First-principles data

Within r²SCAN, TiVInC (space group P-3m1) is found to have a lattice constant a of 3.079 Å and a lattice constant c of 13.77 Å.
B substituting for Si in SiO2 (space group Im-3m) (1 in 8) was studied in r²SCAN, where its lattice constant a equals 9.765 Å, its mean distance from the doped site to its 4 nearest neighbours equals 1.457 Å and its change in volume per atom equals -3.733 %.
dhcp iron monohydride was studied in r²SCAN, where its lattice constant a equals 2.631 Å and its lattice constant c equals 9.106 Å. In the lab, it shows a = 2.679, c = 8.77 Å (polycrystal, 90 K, neutron diffraction).
NiCoBaP2 (space group #119) was studied in r²SCAN, where its lattice constant a equals 3.839 Å, its lattice constant c equals 12.28 Å, its density equals 5.818 g/cm³, its mean distance to the nearest neighbour equals 2.440 Å and its shortest distance between two atoms equals 2.212 Å.
Within r2SCAN+D3(BJ), As at the S position (site 2 of 2) in Sn4TiS2Se8 (space group #156) (1 out of 6) is found to have a lattice constant a of 3.760 Å, a lattice constant c of 30.16 Å, a mean distance from the doped site to its 3 nearest neighbours of 2.680 Å and a change in volume per atom of -0.764 %.
As at the Ge position in In3CoSc3Ge2 (space group #157) (1 out of 6) was studied in r²SCAN, where its lattice constant a equals 7.051 Å, its lattice constant c equals 4.019 Å, its mean distance from the doped site to its 9 nearest neighbours equals 2.893 Å and its change in volume per atom equals 0.149 %.
Ni2Mo (space group #63) was studied in r²SCAN, where its lattice constant a equals 7.689 Å, its lattice constant b equals 4.487 Å, its lattice constant c equals 4.187 Å, its density equals 9.808 g/cm³, its mean distance to the nearest neighbour equals 2.518 Å and its shortest distance between two atoms equals 2.516 Å.
Zn substituting for Al (next to 4 As) in Al3As2Sb (space group Pmn21) (2.78% Zn) was studied in r²SCAN, where its lattice constant a equals 4.099 Å, its lattice constant b equals 12.45 Å, its lattice constant c equals 5.849 Å, its mean distance from the doped site to its 4 nearest neighbours equals 2.480 Å and its change in volume per atom equals -0.201 %.
Within HSE06, SnCa2Te3 (space group #164) is found to have a lattice constant a of 4.513 Å, a lattice constant c of 11.12 Å, a density of 4.926 g/cm³, a mean distance to the nearest neighbour of 3.195 Å and a shortest distance between two atoms of 3.189 Å.
Within r2SCAN+D3(BJ), Al substituting for Ga (next to 1 Ga and 3 S) in InGa3Se3S (space group R3m) (1 in 12) is found to have a lattice constant a of 3.773 Å, a lattice constant c of 48.59 Å, a mean distance from the doped site to its 4 nearest neighbours of 2.373 Å and a change in volume per atom of 0.017 %.
BeSr2P2 (space group #36) was studied in r²SCAN, where its lattice constant a equals 3.990 Å, its lattice constant b equals 17.04 Å, its lattice constant c equals 7.295 Å, its density equals 3.297 g/cm³, its mean distance to the nearest neighbour equals 2.521 Å and its shortest distance between two atoms equals 2.130 Å.
LaPt3Al2 (space group P6/mmm) was studied in r²SCAN, where its lattice constant a equals 5.638 Å and its lattice constant c equals 3.955 Å.
Within r2SCAN+D3(BJ), Cl at the I position (site 3 of 3) in Ti2BrI5 (space group #38) (1 out of 20) is found to have a lattice constant a of 6.576 Å, a lattice constant b of 12.35 Å, a lattice constant c of 6.989 Å, a mean distance from the doped site to its 2 nearest neighbours of 2.436 Å and a change in volume per atom of -0.760 %.
Cu at the Mg position (site 1 of 2) in clinoenstatite-type magnesium metagermanate (1 out of 8) was studied in HSE06, where its lattice constant a equals 9.615 Å, its lattice constant b equals 8.897 Å, its lattice constant c equals 5.185 Å, its mean distance from the doped site to its 6 nearest neighbours equals 2.097 Å and its change in volume per atom equals -0.196 %.
PdCoLa2C (space group #123) was studied in r²SCAN, where its lattice constant a equals 5.317 Å, its lattice constant c equals 3.598 Å, its density equals 7.430 g/cm³, its mean distance to the nearest neighbour equals 2.425 Å and its mean distance from Pd to its 22 nearest neighbours equals 3.694 Å.
Br at the S position in InTi2S (space group #166) (with 14.3% bromine) was studied in r²SCAN, where its lattice constant a equals 3.432 Å, its lattice constant c equals 21.30 Å, its mean distance from the doped site to its 6 nearest neighbours equals 2.551 Å and its change in volume per atom equals 1.847 %.